First-principles data

formula & symmetry & functional & atomic volume [A^3/atom] & experimental value \\
\hline
tetragonal LiSr2PdH6 & No. 123 & r2SCAN meta-GGA & 11.2 & - \\
CaRhSi3 & I4mm & r2SCAN meta-GGA & 17.1 & - \\
cubic K3TeF & No. 221 & r2SCAN meta-GGA & 29.0 & - \\
orthorhombic RbLiTlAsO4 & No. 36 & r2SCAN+rVV10 & 16.3 & - \\
rhombohedral Na4H3(OH) & No. 160 & rev-vdW-DF2 & 12.8 & - \\
cubic ScHfOsIr & No. 216 & r2SCAN meta-GGA & 16.8 & - \\
trigonal PbSnTa2S4 & No. 164 & r2SCAN meta-GGA & 21.5 & - \\
hexagonal AlNbO3 & No. 187 & r2SCAN meta-GGA & 10.2 & - \\
tetragonal LaCoBeSi2 & No. 107 & r2SCAN meta-GGA & 16.0 & - \\
cubic LiRhH3 & No. 221 & DFT (PBEsol) & 7.8 & - \\
hexagonal LaRh3B2 & No. 191 & r2SCAN+rVV10 & 13.5 & volume 13.63 Å³/atom (diffraction) \\
orthorhombic PbZrS3 & No. 62 & DFT (PBEsol) & 22.7 & volume 23.63 Å³/atom (diffraction) \\
rhombohedral GaTiO3I & No. 148 & r2SCAN meta-GGA & 21.4 & - \\
rhombohedral hexalithium uranate & No. 166 & r2SCAN meta-GGA & 11.4 & volume 11.35 Å³/atom (diffraction) \\
tetragonal BaPt2Ge2 & No. 129 & r2SCAN+rVV10 & 20.6 & - \\
Sc2Mg3Cd3 & R3m & DFT (PBEsol) & 20.6 & - \\
rock salt yttrium antimonide & No. 225 & r2SCAN+rVV10 & 29.6 & volume 29.28 Å³/atom (diffraction) \\
tetragonal KAuPo & No. 109 & r2SCAN+rVV10 & 32.9 & - \\
hexagonal Na3Ba3Bi2Sb & No. 189 & r2SCAN+rVV10 & 36.0 & - \\
MgAl2 & P-62m & r2SCAN meta-GGA & 19.2 & - \\
orthorhombic lithium tetrachloroaluminate & No. 31 & r2SCAN meta-GGA & 26.1 & LiAlCl4 (P21/c): volume 24.63 Å³/atom (diffraction) \\
orthorhombic K2Ag2SnSe4 & No. 21 & r2SCAN+rVV10 & 28.9 & K2Ag2SnSe4 (P2/c): volume 27.74 Å³/atom (diffraction) \\
rhodium(III) oxide(III) & - & r2SCAN meta-GGA & 10.4 & - \\
orthorhombic Ta3Te2 & No. 67 & r2SCAN+rVV10 & 29.9 & - \\
tetragonal SrHg3 & No. 127 & r2SCAN+rVV10 & 26.9 & - \\
trigonal NiSi6 & No. 164 & r2SCAN meta-GGA & 16.6 & - \\
orthorhombic LiYZn4 & No. 65 & DFT (PBEsol) & 16.3 & - \\
monoclinic CsLiO & No. 14 & r2SCAN+rVV10 & 19.0 & - \\
cubic La3Te2S2 & No. 199 & r2SCAN+rVV10 & 27.9 & - \\
L12 Fe3Ni & - & r2SCAN meta-GGA & 11.7 & - \\
Cd2P3Cl & C2/c & r2SCAN+rVV10 & 22.2 & Cd2P3Cl (Cc): volume 22.13 Å³/atom (diffraction) \\
CsTaF6 & Ia-3 & r2SCAN meta-GGA & 20.4 & - \\